First-principles data

According to DFT-PBEsol, FeAcNaH6 (P3m1) has a ΔHf of -0.4 eV/atom.
According to DFT (LDA), WNbTa2Se8 (Pmm2) (biaxial ε∥ = +4.5%, (010) plane) has a near-Fermi-level density of states (DOS, window half-width ≈ 0.4 eV) of 0.628 states/eV per atom.
At the DFT-PBEsol level, CrMnCo4Al2 (P4/mmm) shows a ΔHf of -0.3 eV/atom.
At the DD-r2SCANH level, carbon monoxide (Pnma) shows a computed E_gap of 12.1 eV.
According to DFT-HSE06, Al5Ga2P7 (R3m) (-2% [11-20] uniaxial strain) has an average lateral strain of 0.505 %.
At the DFT-HSE06 level, GdCo2Ge2 (I4/mmm) shows a near-Fermi-level density of states (DOS, window half-width ≈ 0.4 eV) of 0.253 states/eV per atom and a maximum local spin moment of 7.162 μB.
At the PET-MAD-S 1.6 (machine-learned potential) level, V3ZnN2 (P63/mmc) shows a lowest ω_opt(Γ) (< 0 if imaginary) of 65.98 cm^-1.
According to MACE-MPA-0 (machine-learned potential), NiPd2CoSi4 (Pm) (biaxial ε∥ = -1%, (001) plane) has a strain energy of 2.466 meV atom⁻¹ and a ⟨σ∥⟩ (tension positive) of -3.005 GPa.
According to CHGNet 0.3.0 (machine-learned potential), Ga3Al3Rh4Ir2 (Pmmm) (+1.6% [100] uniaxial strain) has an average volume per atom of 14 Å^3/atom.
According to DFT-HSE06, NaCs2P (P6_3/mmc) (using the Rb2NaP cell parameters) has a computed direct gap Eg,dir of 1.425 eV.
At the r2SCAN+D3(BJ) level, IrCdF6 (R-3) (using the HgIrF6 cell parameters) shows a maximum local spin moment of 0.603 μB.
According to MACE-MPA-0 (machine-learned potential), ordered Hf0.5Zr0.5Cr2 (P-3m1) has an average volume per atom of 15 Å^3/atom.
At the DFT-r2SCAN level, Sr2FeMoO6 (P4/mmm) (P4/mmm order with 67% unlike pairs) (remark: doubtful) shows an average volume per atom of 12 Å^3/atom. Experiment gives Sr2FeMoO6 (I4/mmm) a volume of 12.28 Å³/atom (diffraction).
According to DFT-r2SCAN, Sn2PbSrO6 (I-42m) ((100) plane strained biaxially by +3%, remaining dimensions unchanged) has a computed direct gap Eg,dir of 1.999 eV.
According to DFT (LDA), ordered MoS0.5Se1.5 (P2_1/m) (remark: doubtful: it includes the strain energy of another functional's geometry) has a ΔHf of -0.8 eV/atom.
At the DFT-r2SCAN level, Nb3Ta4 (I4/mmm) shows a ΔHf of 0.0 eV/atom.
At the HSE06+D3 level, Bi2CdS4 (R-3m) shows an electron effective mass of 0.24 m_e.
According to DFT-PBEsol, Pb2HfSrO6 (F-43m) has an average volume per atom of 14 Å^3/atom.
At the PBEsol+DMFT level, Cr2ScGe2 (I4/mmm) ((001) plane strained biaxially by -1.5%, remaining dimensions unchanged) shows a highest long-lived on-site d-electron moment in the paramagnetic (PM) phase of 2.176 μB and a largest instantaneous d-electron local moment of 2.880 μB.
According to DFT-PBEsol, Zr2Nb2FeCo (P4212) has a near-Fermi-level density of states (DOS, window half-width ≈ 0.4 eV) of 1.228 states/eV per atom.
According to r2SCAN+D3(BJ), C6H6S6 (P21/c) (at 6 GPa) (remark: doubtful) has a direction-averaged hole mass mh (harmonic mean) of 1.831 m_e.
According to GAM, In3Al4AsBi6 (R3m) (-0.8% [0001] uniaxial strain) has a strain energy of 0.463 meV atom⁻¹ and a uniaxial stress σ (positive in tension) of -0.458 GPa.
According to optB88-vdW, Mn3CrTe8 (R-3m) has a magnetic moment of 0.9 μB per atom.
At the DFT-r2SCAN level, Ni9Pd2Co (I4/mmm) (I4/mmm ordering, 67% unlike pairs) shows a magnetic moment of 0.8 μB per atom.
According to r2SCAN+D4, Zn2HgMg2S5 (I-4m2) (using the Mg2HgZn2Se5 cell parameters) has an electron effective mass of 0.21 m_e.
At the PET-MAD-S 1.6 (machine-learned potential) level, ordered Hf2.5Zr0.5Se4 (P1) (+1% uniaxial deformation along [001], cell otherwise fixed) shows a strain energy of 1.287 meV atom⁻¹ and a uniaxial stress σ (positive in tension) of 1.767 GPa.
According to r2SCAN+rVV10, NiCoCl6 (R-3m) (remark: doubtful: the average over energy may be far from the value at the Fermi level itself, and can even change the other way) has a near-Fermi-level density of states (DOS, window half-width ≈ 0.4 eV) of 0.447 states/eV per atom.
According to revTPSS, SnAu4Sc (F-43m) has a near-Fermi-level density of states (DOS, window half-width ≈ 0.2 eV) of 0.508 states/eV per atom.
According to DFT-r2SCAN, IrCr3 (Pm-3m) (remark: doubtful) has a near-Fermi-level density of states (DOS, window half-width ≈ 0.2 eV) of 1.163 states/eV per atom.
At the optB86b-vdW level, NiIrSr2 (R3m) (remark: doubtful: it includes the strain energy of another functional's geometry) shows a ΔHf of -0.2 eV/atom.
At the r2SCAN+rVV10 level, NiSeBr (C2/m) (using the PdSeBr cell parameters) shows a computed direct gap Eg,dir of 0.712 eV.
At the rVV10 level, C12H8AuN5O3 (C2) (biaxial ε∥ = +1.5%, (001) plane) (remark: doubtful) shows a direction-averaged hole mass mh (harmonic mean) of 2.592 m_e.